First-principles data

Calculations on zircon-type samarium vanadate with DFT-HSE06 (remark: 4f levels left out) yield a calculated band gap of 4.60 eV.
Calculations on LuAg16In7B8S32 [I-4] with DFT-HSE06 yield a calculated band gap of 2.21 eV.
Calculations on InNaO [C2/m] with DFT-HSE06 yield a calculated band gap of 0.00 eV.
Calculations on AgCuGa<sub>2</sub>Se<sub>4</sub> [I-4] with DD-r2SCANH with spin-orbit coupling yield a calculated band gap of 1.24 eV.
Calculations on gamma-zinc phosphate with r2SCAN+rVV10 yield a calculated band gap of 4.24 eV.
Calculations on Al<sub>7</sub>LuO<sub>48</sub>Si<sub>16</sub> [P1] with DFT-HSE06 yield a calculated band gap of 5.58 eV.
Calculations on Ba<sub>2</sub>InTe<sub>5</sub>Y [Cmc2<sub>1</sub>] with r2SCAN+rVV10 yield a calculated band gap of 1.04 eV. In experiments on it, the band gap is 1.36 eV (powder, diffuse reflectance).
With r2SCAN+rVV10, we obtain for La<sub>6</sub>O<sub>2</sub>Sn<sub>3</sub> [Cmmm] a calculated band gap of 0.00 eV.
Calculations on Cu2SnSe2S [Cmc21] with DFT-HSE06 yield a calculated band gap of 0.46 eV.
With DFT-HSE06, we obtain for I<sub>6</sub>SnTl<sub>4</sub> [P4/mnc] a calculated band gap of 1.88 eV.
With DFT-HSE06, we obtain for Br<sub>4</sub>Cs<sub>6</sub>O [R-3c] a calculated band gap of 3.14 eV.
Calculations on γ-lithium beryllium silicate with an optimally tuned hybrid yield a calculated band gap of 9.74 eV.
Calculations on Sr3SiO5 [P4/ncc] with DFT-HSE06 yield a calculated band gap of 5.56 eV.
With DFT-r2SCAN, we obtain for SbSi<sub>11</sub>Y<sub>20</sub> [Amm2] a calculated band gap of 0.00 eV.
Calculations on Ba<sub>3</sub>NiO<sub>4</sub> [R-3c] with DFT-HSE06 yield a calculated band gap of 3.64 eV.
With DD-r2SCANH with spin-orbit coupling, we obtain for HgMg<sub>2</sub>Se<sub>3</sub> [Cc] a calculated band gap of 2.61 eV.
Calculations on MgTe<sub>4</sub>Zn<sub>3</sub> [P-43m] with DFT-HSE06 yield a calculated band gap of 2.37 eV. Experiment gives MgTe4Zn3 (alloy, F-43m) a band gap of 2.4 eV (UV-vis-NIR transmittance).
Calculations on Au<sub>8</sub>RhS<sub>16</sub>Sc<sub>7</sub> [R-3m] with r2SCANh yield a calculated band gap of 1.90 eV.
Calculations on TlSe-type indium monotelluride with DFT-r2SCAN yield a calculated band gap of 0.19 eV. When it is measured, the band gap is 0.4 eV (tetragonal TlSe-type, 77 K, scanning tunnelling spectroscopy).
With DFT-r2SCAN, we obtain for Ca<sub>3</sub>Ga<sub>2</sub>O<sub>6</sub> [Pmc2<sub>1</sub>] a calculated band gap of 3.20 eV.
With DFT-HSE06, we obtain for As<sub>2</sub>CdO<sub>8</sub>Zr [C2/m] a calculated band gap of 4.78 eV.
Calculations on AlO<sub>6</sub>Ru<sub>2</sub> [P4<sub>2</sub>/mnm] with DFT-r2SCAN yield a calculated band gap of 0.00 eV.
With DFT-r2SCAN, we obtain for CGe<sub>12</sub>Si<sub>52</sub> [Cmm2] (non-spin-polarized) a calculated band gap of 0.07 eV.
With DFT-HSE06, we obtain for Cu2GeTeS2 [Cc] a calculated band gap of 0.47 eV.